formula; space group; case; method; remark; result; observed
Br6 Se1 Tl2; I4/m, no. 87; neutral Tl-site vacancy (VTl), 36-atom supercell; DFT (PBEsol); -; "calculated largest Eg near the Fermi energy 1.589 eV; calculated electronic gap between occupied and empty levels 0.000 eV"; -
MnFe9CoPt; P4mm; -; r2SCAN meta-GGA; -; "near-Fermi-level density of states (DOS, window half-width ≈ 0.4 eV) 0.584 states/eV per atom; degree of spin polarisation around EF -53.10 %; maximum site-projected spin moment 3.336 μ_B"; -
Al3 Pt1 Ta2; P63/mmc, no. 194; (10-10) face, 4.5 Å thick film; r2SCAN meta-GGA; -; surface energy per unit area 2.28 J/m2; -
Ir1 K1 Se2; R-3m, no. 166; -; TASK; -; calculated Eg 1.70 eV; -
PuB12; Fm-3m; (001) surface, 3.7 Å film; r2SCAN meta-GGA; -; work function Φ 5.92 eV; -
P1 Ru1 Se1; P21/c, no. 14; (010) face, 5.9 Å thick film; HSE06 hybrid DFT; -; calculated direct band gap 0.923 eV; -
O4 Sn3; P21/c, no. 14; Hf-for-Sn substitution (HfSn) (6-fold site), 1 out of 12; HSE06 hybrid DFT; -; "calculated largest Eg near the Fermi energy 2.532 eV; calculated electronic gap between occupied and empty levels 2.532 eV"; O4 Sn3 (P21/c): band gap = 2.61 eV (nanostructure, diffuse reflectance)
anti-B-sesquioxide-type Mg3N2; -; neutral N-site vacancy (VN) (site 2 of 3), 45-atom supercell; HSE06 hybrid DFT; doubtful: a hybrid seldom loses a moment, so this one has probably kept a false state from its start; "calculated largest Eg near the Fermi energy 1.834 eV; calculated electronic gap between occupied and empty levels 0.000 eV; net spin magnetisation per cell 0.000 μ_B; maximum site-projected spin moment 0.000 μ_B"; undoped Mg3N2 (anti-bixbyite, Ia-3): band gap = 2.8 eV